optB88-vdW run on orthorhombic InMg3Ni2Rh2 [Fmmm] finished: volume per atom = 15.2 Å³ per atom
vdW-DF-cx run on cubic AgCu7 [Fm-3m] finished: volume per atom = 12.2 Å³ per atom
r2SCAN+D3(BJ)-ATM run on inverse spinel cadmium stannate [Imma] finished: volume per atom = 13.9 Å³ per atom; vs observed: Cd2SnO4 (Pbam): volume = 12.51 Å³/atom (diffraction)
HSE06 run on BeAg2TiSe4 [I-4], at 2 GPa finished: volume per atom = 22.7 Å³ per atom
PET-MAD-S 1.6 (machine-learned potential) run on orthorhombic As2In3N [Imm2] finished: volume per atom = 23.3 Å³ per atom
r2SCAN run on wurtzite magnesium sulfide finished: volume per atom = 22.6 Å³ per atom; vs observed: MgS (Fm-3m): volume = 17.61 Å³/atom (diffraction)
LDA run on trigonal Ge8PbSn3 [P3m1] finished: volume per atom = 25.7 Å³ per atom
PBEsol run on monoclinic Ga2Li2S3Se [C2] finished: volume per atom = 20.5 Å³ per atom
MACE-MPA-0 (machine-learned potential) run on rhombohedral HgSTeZn [R3m] finished: volume per atom = 28.4 Å³ per atom
r2SCAN run on tetragonal Hf5Sn2Ti [I4/mmm] finished: volume per atom = 21.0 Å³ per atom
r2SCAN+D4 run on monoclinic Br2ClHRb4 [P2/m] finished: volume per atom = 36.6 Å³ per atom
r2SCAN run on MgZn4S5 [I-4m2] finished: volume per atom = 20.2 Å³ per atom